Computed values

Within revPBE, a Sn-for-Al substitution (SnAl) (4-fold site) in a sheet of CuAl2S4 (1 of 8 replaced) is found to have a density of states within about 0.4 eV of the Fermi level of 0.365 states/eV per atom. A Br-for-S substitution (BrS) (next to 2 Pd and 1 Pt) in PtPdTe2S2 in No. 6 (1 of 8 replaced) was studied in optB88-vdW (remark: doubtful: it includes the strain energy of another functional's geometry), where its substitution energy equals 0.02 eV. A neutral vacancy on the Se sublattice (VSe) (site 2 of 4) in Pb2SnSe3 in No. 10 (24-atom cell, chemical potentials of the pure elements) was studied in vdW-DF-C09 (remark: doubtful: it includes the strain energy of another functional's geometry), where its defect formation energy equals 2.26 eV. An As-for-S substitution (AsS) (site 2 of 3) in Cd5ZnS5Se in No. 3 (1 of 10 replaced) was studied in GGA-PBEsol, where its theoretical widest gap near the Fermi level equals 0.452 eV and its theoretical gap between filled and empty levels equals 0.000 eV. Mn substituting for Fe in FeGa3 in P42/mnm (25% Mn) was studied in LDA, where its theoretical gap between filled and empty levels equals 0.000 eV. An atomically thin sheet of Hf2ZrSe3Te3 was studied in r²SCAN, where its density of states within about 0.4 eV of the Fermi level equals 0.159 states/eV per atom. Cu2GaBSe4 in No. 82 was studied in LDA, where its lattice constant a equals 5.337 Å and its lattice constant c equals 10.38 Å. Within GGA-PBEsol, the (010) surface of In2AlP2As in No. 8 (4.1 Å thick) is found to have a surface energy of 0.59 J/m2. The (001) surface of β-GaAlO3 in No. 12 (5.6 Å thick) was studied in HSE06@PBE, where its theoretical smallest direct gap equals 3.544 eV. As measured, GaAlO3 (alloy, R-3c) has a band gap of 6.45 eV (film, XPS energy-loss onset). antifluorite Li2S in Fm-3m was studied in GGA-PBE, where its lattice constant a equals 5.706 Å, its density equals 1.643 g/cm³, its mean distance to the nearest neighbour equals 2.471 Å and its shortest distance between two atoms equals 2.471 Å. As measured, it has a = 5.708 Å (antifluorite) and a density of 1.64 g/cm³ (cubic, 298 K). Ta2Nb2P3N in No. 5 was studied in GGA-PBEsol, where its lattice constant a equals 4.555 Å, its lattice constant b equals 11.10 Å, its lattice constant c equals 4.548 Å and its β of the conventional cell equals 91.34 °. The (010) surface of Nb2AsP in No. 44 (8.5 Å thick) was studied in GGA-PBEsol, where its density of states within about 0.2 eV of the Fermi level equals 0.718 states/eV per atom.